DFT results

formula  space group  case  measured  theory  volume [Å³/atom]
NaK2Cl3  I4/mmm  -  -  LDA  25.8
rock-salt TiN  -  (111) biaxial strain, ε = -2%  unstrained TiN (Fm-3m): volume 9.49 Å³/atom (diffraction)  LAK  9.5
monoclinic Ag2Al2STeSe2  C2  -  -  PBEsol  24.5
Ti<sub>4</sub>Zn  I4/mmm  (100) biaxial strain, ε = -1.2%  -  r2SCAN  16.3